DFT results

B2 AlSc (No. 221), (110) face, 16.6 Å slab by WC => density of electronic states g(E) within roughly 0.2 eV on either side of the Fermi level 0.563 states/eV per atom
zinc-blende BeS (No. 216), (110) face, 20.7 Å slab by DFT-PBE => computed VBM–CBM gap 2.85 eV [measured: bulk BeS (F-43m): band gap 5.5 eV]
GeSi2N4 (No. 11), (010) face, 5.9 Å slab by hybrid DFT (HSE06) => conduction band minimum below the vacuum level 4.19 eV
Pb2SO5 (No. 12) by DFT (r2SCAN) => ΔE_f -1.60 eV/atom [measured: formation enthalpy -1182 kJ/mol (lanarkite, 298 K)]
alpha-Fe by DFT (LDA) => total magnetic moment per atom 2.04 μ_B/atom [measured: saturation moment per atom 2.2 μB (bcc)]
GaInSSe, Pb replacing In in a sheet, site fraction 1/9 by DFT-PBEsol (remark: doubtful) => WF 4.94 eV
Al5GaAs6 (No. 25), Si replacing As (site 2 of 4), site fraction 1/12 by DFT (r2SCAN) (remark: doubtful: it includes the strain energy of another functional's geometry) => substitution energy E_sub 2.17 eV
Ga2NP (No. 156), (11-20) face, 7.1 Å slab by DFT-PBEsol => ionization potential (IP) 5.33 eV
InAl2AsSb2 (P3m1), (11-20) surface, 4.4 Å film by DFT (LDA) => computed E_g^dir 1.506 eV
SiTiN2 (No. 166), (11-20) face, 8.3 Å slab by DFT-PBE => average nearest-neighbor distance 1.939 angstrom, vertical distance between the film's topmost and bottommost nuclei 7.064 angstrom, minimum nearest-neighbour distance 1.835 angstrom
4H-ZnS (No. 186), neutral Zn monovacancy (site 2 of 2), supercell of 32 atoms, under sulfur-rich conditions by MACE-MPA-0 (machine-learned potential) => formation energy E_f 2.04 eV
Ga3AsSb2 (No. 156), (11-20) face, 8.5 Å slab by PBE+D3 => conduction band minimum below the vacuum level 3.91 eV
AlB2N3 (No. 8), neutral N monovacancy (next to 2 B), calculated in a cell of 30 atoms by PBE0@PBE => computed highest occupied to lowest unoccupied eigenvalue gap 2.207 eV, total spin magnetic moment of the cell 1 μB, maximum spin magnetic moment on a single atom 0.067 μB
Sc3CdAg2Sn3 (Amm2) by DFT-PBEsol => formation energy referenced to the P-62m phases of ScAgSn and ScCdSn -4.401 meV/atom
SnGe2O6 (No. 15), (001) face, 5.3 Å slab by DFT-PBE (remark: doubtful: it includes the strain energy of another functional's geometry) => surface formation energy 1.08 J m⁻²
Mo3ReS5Se3 (No. 6) by PBE+D3(BJ) => density 6.668 g cm⁻³, average nearest-neighbor distance 2.424 angstrom, lattice parameter along the a axis 5.519 angstrom, lattice parameter b 3.188 angstrom, c lattice constant 12.33 angstrom, β (conventional cell) 90.14 °
FeAsS (P21/c), (001) surface, 8.0 Å film by DFT-PBEsol (remark: doubtful: it includes the strain energy of another functional's geometry) => surface formation energy 1.27 J m⁻²
CrPdSb2, (10-10)-cut slab, about 7 Å thick, with silicon in place of the outermost antimony by DFT-PBE => density of electronic states g(E) within roughly 0.2 eV on either side of the Fermi level 0.619 states/eV per atom, electron spin polarization in an energy window around E_F -1.94 %, maximum spin magnetic moment on a single atom 3.072 μB
Ga3PSb2 (No. 44), (010) face, 12.7 Å slab by DFT-PBE => ionization potential (IP) 4.51 eV
CoAl (R-3m), (10-10) surface, 6.3 Å film by DFT (LDA) (remark: doubtful: it includes the strain energy of another functional's geometry) => surface formation energy 1.74 J m⁻²
Hf4Cu2LiNaSe10 (No. 38) by MACE-MPA-0+D3(BJ) (machine-learned potential) => bulk modulus 44 GPa
Cd5SSe4 (No. 160) by SevenNet-l3i5 (machine-learned potential) => elastic constant C44 12.46 GPa
Rb4PdPtC4 (C2/m) by DFT-PBE (remark: doubtful) => direction-averaged hole mass m_h (harmonic mean) 0.631 mₑ
W2Se3Te (No. 11), free-standing 2D crystal, 2 layers thick by hybrid DFT (HSE06) => computed VBM–CBM gap 1.52 eV
VFeBi (F-43m) by SevenNet-l3i5 (machine-learned potential) => highest Gamma-point phonon wavenumber of the calculated cell 221.9 cm⁻¹
InNiLi2 (No. 216), neutral Ni monovacancy, calculated in a cell of 32 atoms by DFT-PBEsol => mean radial displacement of the defect's first coordination shell (positive outward) 0.005 angstrom, maximum change in position of a host atom 0.061 angstrom
GeBi2Sb2Te7 (No. 156), neutral antisite Sb on the Ge sublattice, 48-atom supercell, elemental reference states by DFT (LDA) (remark: doubtful: it includes the strain energy of another functional's geometry) => formation energy E_f 0.16 eV
Ti3Hf2N5 (No. 166), C replacing N (next to 6 Hf), 20% C-doped by DFT-PBE => lattice parameter along the a axis 3.124 angstrom, mean distance between the dopant and its 6 nearest neighbours 2.249 angstrom, volume change per atom 1.618 %
Pd3Rb2Se4 (No. 70) by DFT-PBEsol => lattice parameter along the a axis 6.346 angstrom, lattice parameter b 11.08 angstrom, c lattice constant 26.99 angstrom, density 5.644 g cm⁻³, average nearest-neighbor distance 2.709 angstrom, minimum nearest-neighbour distance 2.451 angstrom [measured: a = 6.353, b = 11.076, c = 27.092 Å (powder X-ray diffraction, on the paper's own axes)]
AlBCO (No. 156) by PBE0@PBE => computed VBM–CBM gap 3.00 eV
Sn8CuAu (No. 21), (010) face, 12.2 Å slab by DFT-PBE => surface formation energy 0.32 J m⁻²
SnO2 (No. 186), free-standing 2D crystal, 1-layer-thick film by rev-vdW-DF2 => conduction band minimum below the vacuum level 6.00 eV [measured: SnO2 (P42/mnm): electron affinity 4.45 eV]